| crystal | space group | theory | volume per atom [Å3/atom] | experimental value |
|---|---|---|---|---|
| Cu2MgSiS4 | Pmn21 | r2SCAN | 18.6 | volume = 18.83 Å³/atom (293 K, diffraction) |